DFT results

* Al4N3P in Amm2: DFT (PBEsol) lowest zone-center optical phonon frequency (negative if imaginary) 144.8 cm-1
* AuNa2KO2 in I4mm: DFT (PBEsol) lowest zone-center optical phonon frequency (negative if imaginary) 96.11 cm-1, relative permittivity εr (electronic contribution, averaged over directions) 3.396, n_avg (long-wavelength limit, mean over directions) 1.843, refractive index difference ne − no 0.174
* BiCuLi2 in Fm-3m, at 12 GPa: PET-MAD-S 1.6 (machine-learned potential) lowest zone-center optical phonon frequency (negative if imaginary) 77.42 cm-1
* InGa2As3 in Imm2, +3% uniaxial strain along [001]: GFN1-xTB (tight binding) lowest zone-center optical phonon frequency (negative if imaginary) 37.34 cm-1
* WMoSe3Te in P3m1, -1.5% uniaxial strain along [1-100]: PET-OMat-S+D3(BJ) (machine-learned potential) lowest zone-center optical phonon frequency (negative if imaginary) 23.86 cm-1
* 3R-AlAgO2: DFT (PBEsol) lowest zone-center optical phonon frequency (negative if imaginary) 100.3 cm-1
* beta-GaS, +4.5% biaxial strain in the (0001) plane, other dimensions held: PBE+D3(BJ) lowest zone-center optical phonon frequency (negative if imaginary) 21.61 cm-1
* pyrite-type MgTe2, +0.75% biaxial strain in the (111) plane: DFT-LDA lowest zone-center optical phonon frequency (negative if imaginary) 52.40 cm-1
* TiSe2 in P-3m1, on the lattice of SnSe2: PBE+D3(BJ) lowest zone-center optical phonon frequency (negative if imaginary) -36.17 cm-1
* In2AlP2As in I-4m2: DFT (PBE) lowest zone-center optical phonon frequency (negative if imaginary) 55.26 cm-1
* antifluorite Na2S in Fm-3m, +0.8% biaxial strain in the (001) plane: DFT (PBE) lowest zone-center optical phonon frequency (negative if imaginary) 179.7 cm-1
* RbN2 in I4/mmm, -0.75% biaxial strain in the (100) plane: PET-OMat-S (machine-learned potential) lowest zone-center optical phonon frequency (negative if imaginary) 136.7 cm-1
* TaBiBa2S6 in Fm-3m: MACE-MPA-0 (machine-learned potential) lowest zone-center optical phonon frequency (negative if imaginary) -108.3 cm-1
* SnS2 in I-42d: DFT (PBEsol) lowest zone-center optical phonon frequency (negative if imaginary) 63.69 cm-1, relative permittivity εr (electronic contribution, averaged over directions) 5.896, n_avg (long-wavelength limit, mean over directions) 2.428; vs experiment: SnS2 (P-3m1): electronic permittivity = 5.7 (along c), refractive index = 2.16 (at 589 nm, least principal value)
* Bi2Te3 in R-3m, +0.8% biaxial strain in the (0001) plane: GFN1-xTB (tight binding) lowest zone-center optical phonon frequency (negative if imaginary) 45.23 cm-1
* ZnCdSeTe in R3m: DFT (PBEsol) lowest zone-center optical phonon frequency (negative if imaginary) 37.97 cm-1